Calculated properties

1. ordered Sn0.5Si0.5C [R3m, rhombohedral]: DFT-LDA harmonic mean of the directional hole effective masses 0.410 m_0
2. Sn2GeSi3N8 [Pm, monoclinic], under biaxial strain of +2.25% in the (001) plane: revPBE+D3(BJ) harmonic mean of the directional hole effective masses 1.966 m_0
3. CdPb2SeTe2 [P3m1, trigonal]: GGA-PBE harmonic mean of the directional hole effective masses 0.573 m_0
4. MgSnZn2O4 [P-42m, tetragonal]: GGA-PBE (remark: doubtful) harmonic mean of the directional hole effective masses 1.701 m_0
5. β-SnSe, +1.5% (010) biaxial strain, out-of-plane dimension fixed: rev-vdW-DF2 harmonic mean of the directional hole effective masses 0.092 m_0, energy difference ΔE with respect to the unstrained lattice 4.438 meV atom⁻¹, mean biaxial stress (tension positive) 1.731 GPa; vs experiment: unstrained SnSe (Pnma): hole mass 0.35 m_e (photoemission)
6. HfSnSi2O8 [I-4m2, tetragonal]: r²SCAN harmonic mean of the directional hole effective masses 2.274 m_0
7. Ba2ZrTiO6 [P4/mmm, tetragonal], pressurized to 6 GPa: GGA-PBEsol (remark: doubtful) harmonic mean of the directional hole effective masses 1.191 m_0
8. hexagonal BN, uniaxially strained by +1.5% along [0001]: DFT-LDA (remark: doubtful) harmonic mean of the directional hole effective masses 1.099 m_0
9. InGa7Se7S [P3m1, trigonal], under +1.5% shear between [1-100] and [0001]: PBE+D3(BJ) harmonic mean of the directional hole effective masses 0.235 m_0, energy difference ΔE with respect to the unstrained lattice 0.154 meV atom⁻¹, shear component of the stress tensor 0.137 GPa
10. Bi4PO4I [C2/m]: GGA-PBEsol (remark: doubtful: the gap is so narrow that the bands may be inverted) harmonic mean of the directional hole effective masses 0.382 m_0
11. In2Ga2SSe3 [P3m1, trigonal], under biaxial strain of -2% in the (0001) plane: PBE+D3(BJ) (remark: doubtful) harmonic mean of the directional hole effective masses 0.425 m_0
12. LaBiAl2O6 [R3, rhombohedral]: GGA-PBE harmonic mean of the directional hole effective masses 2.416 m_0
13. WMoS2Se2 [Cm]: GGA-PBE harmonic mean of the directional hole effective masses 0.747 m_0
14. paraelectric SrBi2Ta2O9 [I4/mmm, tetragonal], pressurized to 4 GPa: AM05 harmonic mean of the directional hole effective masses 1.477 m_0
15. BaCaZr2O6 [Pmm2]: GGA-PBE (remark: doubtful) harmonic mean of the directional hole effective masses 1.607 m_0
16. BaPbTi2O6 [Pmm2, orthorhombic], uniaxial [001] strain of +2%, laterally clamped: r²SCAN (remark: doubtful) harmonic mean of the directional hole effective masses 0.928 m_0
17. β-Ge3N4, uniaxially strained by +2.25% along [1-100]: DFT-LDA (remark: doubtful) harmonic mean of the directional hole effective masses 4.553 m_0
18. K3Cu3As2 [R-3m, rhombohedral], under biaxial strain of -3% in the (0001) plane: DFT-LDA harmonic mean of the directional hole effective masses 0.444 m_0, energy difference ΔE with respect to the unstrained lattice 8.021 meV atom⁻¹, mean biaxial stress (tension positive) -2.040 GPa
19. YScB2O6 [R-3, rhombohedral], under biaxial strain of +2% in the (0001) plane: DFT-LDA harmonic mean of the directional hole effective masses 1.590 m_0, energy difference ΔE with respect to the unstrained lattice 7.933 meV atom⁻¹, mean biaxial stress (tension positive) 6.043 GPa
20. ordered Mg0.5Zn0.5O [Pm, monoclinic], under biaxial strain of +2% in the (010) plane: GGA-PBE harmonic mean of the directional hole effective masses 0.870 m_0, energy difference ΔE with respect to the unstrained lattice 5.327 meV atom⁻¹, mean biaxial stress (tension positive) 3.689 GPa
21. SrCa2F6 [I4/mmm, tetragonal], under biaxial strain of +2% in the (001) plane: GGA-PBEsol harmonic mean of the directional hole effective masses 2.094 m_0
22. AlCl3 [C2/m, monoclinic], +2.4% (001) biaxial strain, out-of-plane dimension fixed: PBE+D3(BJ) harmonic mean of the directional hole effective masses 1.712 m_0, energy difference ΔE with respect to the unstrained lattice 7.358 meV atom⁻¹, mean biaxial stress (tension positive) 2.087 GPa
23. CsCNS [Pnma, orthorhombic], under biaxial strain of -0.5% in the (001) plane: PBE+D3(BJ) harmonic mean of the directional hole effective masses 4.021 m_0
24. Pb2SnI6 [P3m1, trigonal], under biaxial strain of +4.5% in the (0001) plane: DFT-LDA harmonic mean of the directional hole effective masses 1.435 m_0